1. RbFeO6Cl (P312): GGA-PBEsol volume 13 Å³/atom
2. MgSr2Al7 (P-4m2): PET-OMat-S (machine-learned potential) volume 23 Å³/atom
3. Sc4Zr (I4/m): SevenNet-l3i5 (machine-learned potential) volume 24 Å³/atom
4. CaPb2SnTe4 (P2/m): r²SCAN volume 34 Å³/atom
5. ScWO4 (Cmmm): HSE volume 11 Å³/atom
6. Li2TlPBr6 (R-3): GGA-PBEsol volume 29 Å³/atom
7. BaIBr (barium bromide iodide) (Pnma): rev-vdW-DF2 volume 38 Å³/atom
8. half-Heusler titanium cobalt antimonide, uniaxially strained by -3% along [110]: GGA-PBEsol volume 16 Å³/atom
9. YNiZnSi2 (I-4m2): mBEEF volume 16 Å³/atom
10. Al4PAsSb2 (I-42m): MACE-MPA-0 (machine-learned potential) volume 25 Å³/atom
11. LaPbSbO6 (P312), (11-20) plane strained biaxially by -1%: PET-MAD-S 1.6 (machine-learned potential) volume 15 Å³/atom
12. LiNCO (R-3): r²SCAN volume 13 Å³/atom
13. pyrochlore lanthanum hafnium oxide (Fd-3m): r²SCAN volume 14 Å³/atom
14. Ca2PtNiGe2 (P-4m2): GGA-PBEsol volume 20 Å³/atom
15. TaPd2 (Immm), (001) plane strained biaxially by +1.2%: GGA-PBEsol volume 15 Å³/atom; vs measured: unstrained TaPd2 (Immm): volume 15.36 Å³/atom (diffraction)
16. IrAl7 (Cmmm): DFT-LDA volume 15 Å³/atom